Simulation summary

compound  space group  case  theory  remark  result  observed
GaAl3In6P4As6  Pm  -  MACE-MPA-0 (machine-learned potential)  -  shear modulus (Hill average) 27.03 GPa; Young's modulus (Hill average) 71.15 GPa; highest zone-centre vibration of the computed cell 353.7 cm⁻¹; energy of mixing from In3Ga2P2As3 and In3Al2P2As3 in the R3m structure -2.305 meV/atom; Poisson's ratio (Hill average) 0.316; Vickers hardness (empirical estimate) 4.082 GPa  -
SnFeLa2O6  R-3  -  hybrid DFT (HSE06)  not the ground state; doubtful  calculated widest gap near the Fermi level 2.998 eV  -
CaIrO3-type CoNaF3  -  (110) surface plane, slab thickness = 5.7 Å  hybrid DFT (HSE06)  -  largest spin moment on one atom 2.669 μB  -
SrCo2PAs  I4mm  (100) surface, 7.6 Å film  DFT (LDA)  -  work function 4.22 eV  -
Hf4S7Te  Pm  substitutional Sb on the Te site, 1 out of 4  r2SCAN+D3(BJ)  -  calculated gap between filled and empty levels 0.000 eV  -
RhNb  Pmma  substitutional Au on the Rh site (site 1 of 2), 1 out of 12  DFT (r2SCAN)  -  substitution energy 0.65 eV  -
VCaGe3  P6_3/mmc  (10-10) surface plane, slab thickness = 21.3 Å  hybrid DFT (HSE06)  doubtful: it includes the strain energy of another functional's geometry  surface energy 0.90 J/m2  -
Ga7InP8  I-4m2  -  evGW0@r2SCAN  -  calculated widest gap near the Fermi level 1.944 eV; calculated gap between filled and empty levels 1.944 eV  -
MnGdO3  Pnma  -  DFT (r2SCAN)  not the ground state  volume 11.4 Å³/atom  volume 11.59 Å³/atom (diffraction)
Mo2KRb5Se8  P-42m  -  DFT-PBEsol  -  net magnetic moment 0.11 μB/atom  -
D0c AlPt3  -  substitutional vanadium on the Al site, 1 out of 8  SOGGA11  -  density of states within about 0.4 eV of the Fermi level 0.537 states/eV per atom  -
P2S3  Pmn2_1  -  HSE12s  -  calculated smallest direct gap 3.464 eV  -
Zr4GaSi  -  (101) film, about 8 Å thick (on the ordered crystal's own axes)  optPBE-vdW  -  density of states within about 0.2 eV of the Fermi level 0.944 states/eV per atom  -
CdI2-type SiS2  -  substitutional Se on the Si site, 1 out of 9  r2SCAN+D3(BJ)  -  lattice constant a 3.302 Å; lattice constant c 5.857 Å; mean distance from the doped site to its 6 nearest neighbours 2.447 Å; change in volume per atom 2.166 %  -
Pd4WV  P4/mmm  (101) surface plane, slab thickness = 10.6 Å  N12  -  density of states within about 0.2 eV of the Fermi level 1.000 states/eV per atom; spin polarisation near the Fermi level -1.33 %; largest spin moment on one atom 0.693 μB  -
NbS2  P-6m2  two-dimensional structure, 2-layer slab  DFT (LDA)  -  cleavage energy 0.28 J/m2  -
Ti5B6  Cmmm  substitutional W on the Ti site (site 3 of 3), 1 out of 20  DFT (r2SCAN)  -  lattice constant a 3.036 Å; lattice constant b 22.18 Å; lattice constant c 3.255 Å; mean distance from the doped site to its 7 nearest neighbours 2.363 Å; change in volume per atom -0.444 %  -
AlW  Fd-3m  -  PET-OMAD-S (machine-learned potential)  -  volume 15.0 Å³/atom  -
BiNiTe  P3m1  -  DFT (r2SCAN)  -  lattice constant a 3.930 Å; lattice constant c 5.447 Å  -
chalcopyrite CuGaSe2  I-42d  V substituting for Ga, 1 in 8  DFT (r2SCAN)  -  substitution energy -0.07 eV  -
Pd25Zn2Ta9  C2  two solute atoms far from each other  hybrid DFT (HSE06)  -  density of states within about 0.4 eV of the Fermi level 0.312 states/eV per atom  -
AlPt2Mn  -  (110)-oriented slab, roughly 12 Å in thickness, outermost Al sites occupied by Ga  DFT (r2SCAN)  -  work function 4.59 eV  -
Sc2SiSe  R-3m  (11-20) surface plane, slab thickness = 7.6 Å  vdW-DF2  -  work function 3.99 eV  -
RuTi3  Fm-3m  (110) surface plane, slab thickness = 4.4 Å  BEEF-vdW  doubtful  surface energy 1.92 J/m2  -